{"compound": "CaF2", "space_group": "Fm-3m", "system": "+2% biaxial strain in the (001) plane", "lab value": "unstrained CaF2 (Fm-3m): volume 13.58 Å³/atom (diffraction)", "method": "PET-OMat-S+D3(BJ) (machine-learned potential)", "volume [Å³/atom]": 14.1}
{"compound": "O6SnSr2Ti", "space_group": "P4/mmm", "system": "pressure: 8 GPa", "method": "WC", "volume [Å³/atom]": 12.2}
{"compound": "AuCuSn2", "space_group": "Pnnm", "system": "-2% uniaxial deformation along [010]", "method": "MACE-MPA-0 (machine-learned potential)", "volume [Å³/atom]": 21.6}
{"compound": "CoNi2RuSi8", "space_group": "Cmmm", "system": "pressure: 12 GPa", "method": "PBE", "volume [Å³/atom]": 12.8}